First-principles data

formula; space group; system; experimental value; method; remark; result
monoclinic NaCuGe2O6; Cm; -; -; r2SCAN+rVV10; the magnetic order is undecided; "highest magnetic moment on any atom 1.00 Bohr magnetons; net magnetization 0.20 T; energy by which FM order is favored over the best competing order -0.1 meV per magnetic atom"
BaGa2SnS6; P1; -; -; HSEsol; -; volume 24 Å³/atom
EuSb2O4Br; P4/mmm; -; -; PBEsol; -; Hubbard-I f-to-conduction-band excitation energy 7.7 eV
double perovskite Sr2CoIrO6; C2/m; -; -; r2SCAN+U; -; "ρ_calc 7.04 g/cc; signed distance to the hull of all other phases (positive above) -23 meV atom⁻¹"
trigonal MgBe2N2; P-3m1; -; -; derived from diffusion Monte Carlo on cohesion (with LDA's fixed nodes, against r2SCAN+rVV10); -; decrease in E_coh on going to DMC 0.31 eV per atom
trigonal KAl(BO3)F; P321; -; -; r2SCAN; -; E_form -3.0 eV per atom
monoclinic uranium(VI) oxide (UO3); P2/m; -; UO3 (phase not stated): band gap = 2.3 eV; HSE06; -; calculated bandgap energy 3.6 eV
triclinic P3O4F5; P1; -; -; r2SCAN+D4; -; E_form -2.4 eV per atom
rhombohedral NaRhS2; R-3m; -; -; r2SCAN+rVV10; -; volume 17 Å³/atom
rhombohedral Rb2RuNbO6; R-3; -; -; r2SCAN; -; calculated bandgap energy 0.8 eV
Na4Fe2ZnAs4; I-42m; -; -; r2SCAN+rVV10; -; net spin moment 0.0 μ_B/atom
TlBr; R3m; -; -; r2SCAN+rVV10; -; net spin moment 0.0 μ_B/atom
MnRe2O8; C2/m; -; -; PBEsol+DMFT at 600 K; -; share of the density of states projected onto magnetic ions at the poorer edge of that gap 1 %
rhombohedral Ga3MoO6; R-3; element: Mo; -; PBEsol+U+V; -; "mean Hubbard parameter U from linear-response calculations 4.51 eV; mean extended Hubbard parameter V for metal–ligand pairs (linear response) 0.89 eV; d-projected weight at the valence-band maximum (VBM) within PBEsol+U+V 54 %"
trigonal Cs2LiIrCl6; P-3m1; -; -; r2SCAN+rVV10; -; E_form -1.8 eV per atom
monoclinic iron(II) chloride (FeCl2); C2/m; -; FeCl2 (R-3m): volume = 21.91 Å³/atom (diffraction); r2SCAN+U; -; volume 23 Å³/atom
KCoMnF7; C2/c; -; -; r2SCAN+U; -; net spin moment 0.0 μ_B/atom
monoclinic NaLaLu2O5; Cm; -; -; DD-r2SCANH with spin-orbit coupling; -; DD-r²SCANH E_g(min. direct) − E_g(fundamental) 0.13 eV
tetragonal RbKTe; P4/nmm; -; -; r2SCAN+rVV10; -; volume 43 Å³/atom
rhombohedral LaMn2AsF4; R3m; -; -; r2SCAN+U; the magnetic order is undecided; net spin moment 1.2 μ_B/atom
trigonal RbCoFe3O7; P3; -; -; r2SCAN+U; -; net spin moment 0.0 μ_B/atom
orthorhombic triiron boride (Fe3B); Cmcm; -; -; PBE; -; net spin moment 1.5 μ_B/atom
NaCr2O4; C2/m; -; -; r2SCAN; -; "highest magnetic moment on any atom 2.25 Bohr magnetons; net magnetization 0.81 T; energy by which FM order is favored over the best competing order 4 meV per magnetic atom"
trigonal BiCmCl6; P-3; -; -; r2SCAN+rVV10; the magnetic order is undecided; "highest magnetic moment on any atom 6.77 Bohr magnetons; net magnetization 0.41 T; energy by which FM order is favored over the best competing order 0.0 meV per magnetic atom"